Simulation summary

Q: What does GGA-PBE give for Mg2TlIn (F-43m)?
A: The N(E) within ~0.2 eV of E_F is 0.404 states/eV per atom.

Task: estimate the CHGNet 0.3.0+D3(BJ) (machine-learned potential) result for CaAl2HfO6 (R32) (at 10 GPa).
Answer: V/N 9 Å3/atom

Task: estimate the rigid-ion Morse (force field) result for ordered Sn0.5Ge0.5O2 (Cmmm) (+3% axial strain in the [001] direction).
Answer: lowest optical phonon frequency at Γ (imaginary shown as negative) 115.2 cm^-1

Task: estimate the DFT-LDA result for orthorhombic silicon diselenide (Ibam) (+3% equibiaxial strain in (100), other strain components zero) (remark: doubtful: it relaxed to a cell whose proportions differ from the given one's by over 8%).
Answer: average electron effective mass 0.52 m_0

Q: What does GGA-PBE give for Pd2Pb (P6_3/mmc)?
A: The ΔH_f is -0.1 eV/atom.

Q: What does LAK give for NbHfP (Pnma)?
A: The N(E) within ~0.4 eV of E_F is 0.472 states/eV per atom.

Q: What does GFN1-xTB (tight binding) give for Al3P2As (Cm)?
A: The Voigt–Reuss–Hill shear modulus is 34.66 GPa, the Young's modulus (Voigt–Reuss–Hill average) is 89.04 GPa, the Poisson's ratio from the Hill-averaged bulk and shear moduli is 0.284, the empirically estimated Vickers hardness is 5.234 GPa, the aggregate compressional wave velocity V_P is 6.397 km s⁻¹ and the speed of sound (shear waves, polycrystal) is 3.511 km s⁻¹.

Q: What does r²SCAN give for Ba2RuSnO6 (P4/mmm)?
A: The V/N is 14 Å3/atom.

Task: estimate the GGA-PBE result for NaCl-type terbium nitride (-0.8% axial strain in the [111] direction).
Answer: net magnetic moment μ 3.0 μB/atom
In experiments on unstrained TbN (Fm-3m), the saturation moment per atom is 3.15 μB (0 K).

Task: estimate the SevenNet-l3i5 (machine-learned potential) result for CuZnAlAs2 (Pmmm).
Answer: ΔH_f 0.1 eV/atom

Task: estimate the AM05 result for Pb2HgSe3 (P-3m1).
Answer: computed E_g 0.0 eV

Q: What does GGA-PBEsol give for Ag2AsO3F (C2/c) (uniaxial ε_[100] = -4.5%, ε_⊥ = 0)?
A: The energy difference ΔE with respect to the unstrained lattice is 7.969 meV/atom and the applied uniaxial stress (σ > 0 for tension) is -4.158 GPa.

Q: What does PET-MAD-S 1.6 (machine-learned potential) give for TiO2 (titanium dioxide) (P6_222)?
A: The V/N is 20 Å3/atom.
In the lab, TiO2 (P42/mnm) shows a volume of 10.41 Å³/atom (diffraction).

Q: What does SevenNet-0 (machine-learned potential) give for TiSi3C4 (P3m1) (remark: without LO-TO splitting)?
A: The top zone-centre optical mode is 835 cm^-1.

Q: What does GGA-PBE give for monoclinic CoGe (C2/m) (+1.5% biaxial strain in the (001) plane)?
A: The N(E) within ~0.2 eV of E_F is 0.616 states/eV per atom, the energy difference ΔE with respect to the unstrained lattice is 5.180 meV/atom and the half-trace of the in-plane stress tensor (compression negative) is 4.189 GPa.

Task: estimate the r²SCAN result for Zr3SiO8 (Immm) (fixed Sn3SiO8 cell).
Answer: average electron effective mass 1.41 m_0